First-principles data

crystal & symmetry & case & method & remark & result & lab value \\
\hline
In2GaAlO6 & Cm & - & HSE06@PBE & - & theoretical largest spacing between adjacent energy levels near the Fermi level 3.333 eV; theoretical occupied-unoccupied gap 3.333 eV & - \\
ordered Ga0.5Al0.5N & Cm, monoclinic & - & PBE+D3 & - & theoretical largest spacing between adjacent energy levels near the Fermi level 3.019 eV; theoretical occupied-unoccupied gap 3.019 eV & - \\
ordered Ge0.5Si0.5O2 & C222_1, orthorhombic & - & hybrid DFT (HSE06) & - & theoretical largest spacing between adjacent energy levels near the Fermi level 6.115 eV; theoretical occupied-unoccupied gap 6.115 eV & - \\
ordered W0.5Mo0.5O3 & P4cc, tetragonal & - & HSE06@PBE & - & theoretical largest spacing between adjacent energy levels near the Fermi level 2.423 eV; theoretical occupied-unoccupied gap 2.423 eV & - \\
Al3P2As & Cm, monoclinic & - & hybrid DFT (HSE06) & - & theoretical largest spacing between adjacent energy levels near the Fermi level 2.131 eV; theoretical occupied-unoccupied gap 2.131 eV & - \\
Zn2MgTe3 & Pmm2, orthorhombic & - & DFT-PBEsol & - & theoretical largest spacing between adjacent energy levels near the Fermi level 1.245 eV; theoretical occupied-unoccupied gap 1.245 eV & - \\
ZnMg2O3 & P-6m2, hexagonal & magnesium-site gold (site 3 of 3), substituted fraction x = 1/16 & HSE06@PBE & doubtful & theoretical largest spacing between adjacent energy levels near the Fermi level 1.722 eV & - \\
Bi2FeAlO6 & R3 & Ru substituting for Fe, 1 in 4 & PBEsol+U & not the ground state; doubtful & theoretical largest spacing between adjacent energy levels near the Fermi level 1.243 eV & - \\
ordered In0.5Al0.5N & Cm, monoclinic & - & DFT-PBEsol & - & theoretical largest spacing between adjacent energy levels near the Fermi level 0.805 eV; theoretical occupied-unoccupied gap 0.805 eV & In0.5Al0.5N (alloy, wurtzite, P63mc): optical gap 2.56 eV (film, sputtered on sapphire, degenerate n-type 10^20-10^21 cm-3, Burstein-Moss shifted) \\
LaYTa2O8 & P2 & - & DFT-PBE & - & theoretical largest spacing between adjacent energy levels near the Fermi level 4.034 eV; theoretical occupied-unoccupied gap 4.034 eV & - \\
Al2GaN3 & P3m1, trigonal & - & HSE06@PBE & - & theoretical largest spacing between adjacent energy levels near the Fermi level 4.289 eV; theoretical occupied-unoccupied gap 4.289 eV & Al2GaN3 (alloy, P63mc): band gap 4.87 eV (film, optical transmittance and reflectance) \\
Cd2SeTe & P1 & neutral O interstitial, 24-atom cell & DFT-PBE & - & theoretical largest spacing between adjacent energy levels near the Fermi level 0.500 eV; theoretical occupied-unoccupied gap 0.500 eV & - \\
AlY2LaO6 & R3, rhombohedral & oxygen-site nitrogen (next to 1 Al, 1 La and 2 Y), N doping level: 8.33% & PBE0@PBE & doubtful & theoretical largest spacing between adjacent energy levels near the Fermi level 2.992 eV & - \\
willemite-II trisilicon tetranitride & - & silicon-site aluminum, Al doping level: 16.7% & DFT (LDA) & - & theoretical largest spacing between adjacent energy levels near the Fermi level 3.918 eV; theoretical occupied-unoccupied gap 0.000 eV & undoped Si3N4 (amorphous): band gap 5.0 eV (approximate value) \\
Al3NP2 & C222, orthorhombic & - & hybrid DFT (HSE06) & - & theoretical largest spacing between adjacent energy levels near the Fermi level 0.780 eV; theoretical occupied-unoccupied gap 0.780 eV & - \\
AlGaInAs3 & P1, triclinic & - & HSE06@PBE & - & theoretical largest spacing between adjacent energy levels near the Fermi level 0.878 eV; theoretical occupied-unoccupied gap 0.878 eV & - \\
Ge2SSe & Pmn21 & As substituting for S, 25% As & DFT (LDA) & - & theoretical largest spacing between adjacent energy levels near the Fermi level 0.621 eV; theoretical occupied-unoccupied gap 0.000 eV & undoped Ge2SSe (alloy, Pnma): band gap 1.28 eV (optical absorption) \\
GeSiN2O & Cm, monoclinic & neutral vacancy on the germanium sublattice, 30-atom supercell & HSE06@PBE & - & theoretical largest spacing between adjacent energy levels near the Fermi level 2.595 eV; theoretical occupied-unoccupied gap 0.788 eV; total magnetization of the cell 4 μB; largest local magnetic moment (spin contribution) 0.394 μB & - \\
ordered Mg0.5Zn0.5O & R-3m, rhombohedral & oxygen-site nitrogen, +2.4% (0001) biaxial strain ({111} of the parent cubic lattice), 1 out of 14 replaced & HSEsol & - & theoretical largest spacing between adjacent energy levels near the Fermi level 2.012 eV; theoretical occupied-unoccupied gap 1.598 eV; total magnetization of the cell 1 μB; largest local magnetic moment (spin contribution) 0.488 μB & Mg0.5Zn0.5O (alloy, P63mc): band gap 4.5 eV (film) \\
zinc blende aluminium arsenide & - & neutral vacancy on the aluminum sublattice, 32-atom supercell & DFT-PBEsol & doubtful: the moment doesn't fit the electron count, so bands are partly filled on this k-mesh & theoretical largest spacing between adjacent energy levels near the Fermi level 1.053 eV; theoretical occupied-unoccupied gap 0.000 eV & undoped AlAs (zincblende, F-43m): band gap 2.15 eV (300 K, indirect) \\
ordered Ge0.5Si2.5N4 & Pm, monoclinic & silicon-site gallium (site 4 of 5), Ga doping level: 20% & r2SCAN+rVV10 & - & theoretical largest spacing between adjacent energy levels near the Fermi level 3.740 eV; theoretical occupied-unoccupied gap 0.000 eV & - \\
wurtzite MgTe & P63mc & As substituting for Te, 1 in 18 & HSE03 & - & theoretical largest spacing between adjacent energy levels near the Fermi level 2.701 eV; theoretical occupied-unoccupied gap 0.153 eV; largest local magnetic moment (spin contribution) 0.235 μB & undoped MgTe (β, wurtzite, P63mc): band gap 3.49 eV (direct) \\
Al2GaIn2P5 & Cm, monoclinic & indium-site lead (site 2 of 2), substituted fraction x = 1/6 & DFT (r2SCAN) & - & theoretical largest spacing between adjacent energy levels near the Fermi level 0.943 eV; theoretical occupied-unoccupied gap 0.264 eV & - \\
tetragonal perovskite potassium metaniobate & - & oxygen-site chlorine (6-fold site), substituted fraction x = 1/24 & DFT-PBE & - & theoretical largest spacing between adjacent energy levels near the Fermi level 1.696 eV; theoretical occupied-unoccupied gap 0.000 eV & - \\
AlGaLi2Te4 & I-4, tetragonal & neutral lithium-on-gallium antisite, 32-atom supercell & DFT-PBE & doubtful: the moment doesn't fit the electron count, so bands are partly filled on this k-mesh & theoretical largest spacing between adjacent energy levels near the Fermi level 1.591 eV; theoretical occupied-unoccupied gap 0.000 eV & - \\
LiCrPBr & P3m1 & Te substituting for Br, 1 in 9 & hybrid DFT (HSE06) & - & theoretical largest spacing between adjacent energy levels near the Fermi level 0.696 eV; theoretical occupied-unoccupied gap 0.000 eV; total magnetization of the cell 26 μB; largest local magnetic moment (spin contribution) 3.270 μB & - \\
AuNa3S2 & R-3c, rhombohedral & neutral vacancy on the sulfur sublattice, 24-atom supercell & DFT-PBE & - & theoretical largest spacing between adjacent energy levels near the Fermi level 2.201 eV; theoretical occupied-unoccupied gap 2.201 eV & - \\
moissanite-6H (carborundum) & - & - & DFT (LDA) & - & theoretical largest spacing between adjacent energy levels near the Fermi level 1.971 eV; theoretical occupied-unoccupied gap 1.971 eV & band gap 3.0 eV (6H, UV-Vis-NIR transmission) \\
Mo2S3Se & P-3m1 & - & r2SCAN+D3(BJ) & - & theoretical largest spacing between adjacent energy levels near the Fermi level 0.430 eV; theoretical occupied-unoccupied gap 0.430 eV & Mo2S3Se (alloy, P63/mmc): optical gap 1.79 eV (1 layer, photoluminescence) \\
NaSb3F10 & P6_3, hexagonal & antimony-site lead, substituted fraction x = 1/6 & HSE06@PBE & - & theoretical largest spacing between adjacent energy levels near the Fermi level 3.834 eV; theoretical occupied-unoccupied gap 1.585 eV; total magnetization of the cell 1 μB; largest local magnetic moment (spin contribution) 0.257 μB & undoped NaSb3F10 (P63): band gap 5.0 eV \\
In5P4As & Cm & - & DFT (r2SCAN) & - & theoretical largest spacing between adjacent energy levels near the Fermi level 0.720 eV; theoretical occupied-unoccupied gap 0.720 eV & - \\
ordered Sn0.5Si0.5C & P6_3mc, hexagonal & neutral vacancy on the tin sublattice, 32-atom supercell & PBE0 & doubtful: the moment doesn't fit the electron count, so bands are partly filled on this k-mesh & theoretical largest spacing between adjacent energy levels near the Fermi level 0.625 eV; theoretical occupied-unoccupied gap 0.000 eV; total magnetization of the cell 1.492 μB; largest local magnetic moment (spin contribution) 0.406 μB & - \\